Computed values

[HSE06 hybrid DFT] scheelite-type YAsO4 (I41/a): volume per atom = 11.6 A^3/atom; vs experimental value: YAsO4 (I41/amd): volume 12.40 Å³/atom (diffraction)
[r2SCAN meta-GGA] VFeSb (F-43m): maximum local magnetic moment = 1.82 μ_B, μ_0M_s = 0.00 T, spin polarization ratio at the Fermi energy (absolute value) = 97 %
[r2SCAN meta-GGA] Gd16Bi15AlO48 (R3): shear modulus μ = 37 GPa, modulus of elasticity = 94 GPa
[r2SCAN meta-GGA] BiSc₁₂Al₁₁N₂₄ (Pm), (121̄) facet: γ_surf = 1.58 J m⁻²
[HSE06 hybrid DFT] Tl₂ZrBr₆ (R3̄): calculated direct gap Eg^dir = 3.60 eV, calculated band gap in the presence of spin-orbit coupling = 3.48 eV
[r2SCAN meta-GGA] Ta₂NbAu₂ (I4/mmm), (001) facet: r2SCAN Ead(CO) = -1.10 eV
[r2SCAN meta-GGA] CaYMg₆ (P4/mmm): shear modulus μ = 25 GPa, modulus of elasticity = 62 GPa
[r²SCAN+rVV10] DyZn5 (P6/mmm): volume per atom = 16.2 A^3/atom; vs experimental value: volume 17.75 Å³/atom (diffraction)
[r²SCAN+rVV10] Cd3In2Se6 (R3): crystallographic density Dx = 5.45 g/cm^3, energy relative to competing phases = 21 meV/atom, atomisation energy per atom = 3.00 eV/atom
[HSE06 hybrid DFT] tetragonal LaOCl (P4/nmm): calculated direct gap Eg^dir = 5.76 eV, calculated band gap in the presence of spin-orbit coupling = 5.70 eV, crystallographic density Dx = 5.38 g/cm^3, energy relative to competing phases = -191 meV/atom; vs experimental value: density 5.41 g/cm³ (PbFCl type, X-ray density from lattice constants, X-ray diffraction)
[r2SCAN meta-GGA] Zr₃₃Te₃₁ (Cm), spin polarization neglected: crystallographic density Dx = 7.29 g/cm^3, atomisation energy per atom = 4.98 eV/atom, DOS(EF) = 0.437 per eV per atom
[r2SCAN meta-GGA] Sr₃CuGa₂ (C2/c): volume per atom = 30.1 A^3/atom